Computed values

TPSS predicts that Nb3VGa2C2 (space group P3m1) has a V/N of 13.9 A^3/atom. GGA-PBEsol gives monoclinic W$_2$SiGe (space group P2/m, monoclinic) a wavenumber of the lowest-lying optical phonon at the Brillouin zone centre (negative if imaginary) of -125.7 cm-1. GGA-PBEsol predicts that tetragonal Mg$_2$GeSn (space group I4/mmm, tetragonal) has a wavenumber of the lowest-lying optical phonon at the Brillouin zone centre (negative if imaginary) of 73.95 cm-1. PET-MAD-S 1.6 (machine-learned potential) gives CaZrP (space group P4/nmm) (remark: without LO-TO splitting) a highest-frequency Γ mode without LO–TO splitting of 280 cm-1. PET-OMat-S (machine-learned potential) gives Fe2Pt3Co (space group C2/m) a bulk modulus K of 200 GPa. SG4 predicts that CuPN2 (space group I-42d) has a V/N of 9.4 A^3/atom. GGA-PBEsol predicts that cubic GeSb (germanium antimonide) (space group Fm$\bar{3}$m, cubic) (remark: doubtful) has a mean Fermi velocity ⟨v$_F$⟩ of 14.54 10⁵ m/s. HISS predicts that PdAuCu2 (space group R3m) has a V/N of 14.4 A^3/atom. HSE06 hybrid DFT predicts that Ca2AuN (space group R3m) (constrained to the Sr2AuN lattice) (remark: doubtful: the result may have an error that comes from the set-up or the analysis) has a theoretical minimum vertical band gap of 1.443 eV. GGA-PBEsol predicts that orthorhombic W$_2$NbC$_2$N (space group Amm2, orthorhombic) has a wavenumber of the lowest-lying optical phonon at the Brillouin zone centre (negative if imaginary) of 195.7 cm-1, an EPC constant λ of 0.114 and a 300 K electron mean free path of 23.88 nm. vdW-DF-cx gives BaSr4O5 (space group C2/m) a V/N of 17.9 A^3/atom. GGA-PBEsol gives monoclinic Zn$_2$HgCd$_3$Te$_6$ (space group Cm, monoclinic) (+2% biaxial strain parallel to (100)) (remark: without LO-TO splitting) a highest-frequency Γ mode without LO–TO splitting of 172 cm-1. HSE06 hybrid DFT gives monoclinic LaBaTe$_2$ (space group C2/m, monoclinic) a DOS within ~0.4 eV of E$_F$ of 0.415 states/eV per atom. EAM (force field) gives trigonal Al$_4$CuTi (space group P3m1, trigonal) a G$_{Hill}$ of 29.01 GPa, a modulus of elasticity (Hill average) of 77.40 GPa, an elastic stiffness constant C$_{11}$ of 129.8 GPa, an elastic stiffness constant C$_{12}$ of 65.55 GPa, an elastic stiffness constant C$_{13}$ of 51.03 GPa and an elastic stiffness constant C$_{33}$ of 110.5 GPa. r2SCAN meta-GGA gives monoclinic Ga$_2$InBAs$_4$ (space group Pm, monoclinic) a lattice constant a of 6.843 angstrom, a unit-cell parameter b of 3.918 angstrom, a c of 6.907 angstrom, a crystallographic density D$_x$ of 5.402 g cm⁻³, a mean nearest-neighbour (NN) spacing of 2.301 angstrom and a cell angle beta (conventional cell) of 110.3 deg. r2SCAN meta-GGA predicts that SrAl2TiO6 (space group R-3) (remark: without LO-TO splitting) has a highest-frequency Γ mode without LO–TO splitting of 679 cm-1. GGA-PBEsol predicts that monoclinic SnPbAg$_2$S$_2$Se$_2$ (space group C2, monoclinic) (remark: doubtful) has an ε$_∞$ (isotropic average) of 11.18 and a mean long-wavelength refractive index of 3.343. r2SCAN+rVV10+SOC gives trigonal Au$_2$LaSrP$_2$ (space group P$\bar{3}$m1, trigonal) (-2.4% axial strain in the [11$\bar{2}$0] direction) a V/N of 22.2 A^3/atom. r2SCAN meta-GGA gives CsBaIrH6 (space group F-43m) a V/N of 16.3 A^3/atom. PET-OMAD-S (machine-learned potential) predicts that AlB2-type MgB2 (space group P6/mmm) has a bulk modulus K of 153 GPa. As measured, it has a bulk modulus of 143.9 GPa (ceramic, resonant ultrasound spectroscopy). mBJ gives tetragonal CuKI$_2$ (space group I$\bar{4}$2d, tetragonal) a hole eff. mass (directional harmonic avg.) of 1.836 m_e. LDA (VWN) predicts that hexagonal VTe$_2$ (vanadium(IV) telluride) (space group P$\bar{6}$m2, hexagonal) has a largest on-site spin moment of 0.868 Bohr magnetons. Tersoff (force field) gives beta-cristobalite SiO2 (space group I-42d) (+3% uniaxial strain along [100], other dimensions held) a strain energy per atom of 4.881 meV atom⁻¹ and a uniaxial stress (+ tensile, − compressive) of 3.335 GPa. WC predicts that hexagonal AlInHf$_4$ (space group P$\bar{6}$m2, hexagonal) has a DOS within ~0.2 eV of E$_F$ of 0.995 states/eV per atom.